Simulation summary

Rb2CsKAg4S4 (C2/m) by HSE06 => lowest optical phonon frequency at Γ (imaginary shown as negative) 43.86 cm^-1
Na2MgHgF6 (#146), uniaxial strain ∥ [1-100]: +0.5% by LDA => elastic strain energy 0.061 meV/atom, uniaxial stress (tension positive) 0.315 GPa
Ga2Al3P3Bi2 (#44) by PET-OMAD-S (machine-learned potential) => atomic volume 24.1 Å³/atom
Sc2N (#141) by PBEsol => mean density of states in a window of roughly ±0.2 eV centred on E_F 0.982 states/eV per atom, isotropic shear modulus μ (Hill approximation) 79.39 GPa, aggregate Young's modulus Y (VRH) 194.9 GPa, polarization-averaged intraband plasma energy 2.784 eV, Drude ħω_p (ab-plane component) 2.480 eV, ħω_p,c 3.310 eV
KAuF6 (R-3m) by optPBE-vdW => atomic volume 15.6 Å³/atom; vs experiment: volume 14.83 Å³/atom (diffraction)
NiCu2 (#139) by PBEsol => bulk resistivity at room temperature 2.9 uOhm cm
MnHfO3 (#148) by B3PW91 => atomic volume 12.2 Å³/atom
SrMg2AuGa (#107) by MS2 => mean density of states in a window of roughly ±0.2 eV centred on E_F 0.618 states/eV per atom
LaMg4Ge3 (P4/mmm), on the lattice of SrMg4Ge3 by vdW-DF-C09 => mean density of states in a window of roughly ±0.2 eV centred on E_F 0.340 states/eV per atom
Rh5Pb (#155) by MACE-MPA-0 (machine-learned potential) (remark: without LO-TO splitting) => top zone-centre optical mode 172 cm^-1
AgCuF6 (#149), shear strain of +1.2% between the [11-20] and [1-100] directions by HSE06 => theoretical energy band gap 2.25 eV
LiY2AuO2Te2 (#115), uniaxial strain ∥ [100]: +2.4% by r2SCAN => lowest optical phonon frequency at Γ (imaginary shown as negative) 25.59 cm^-1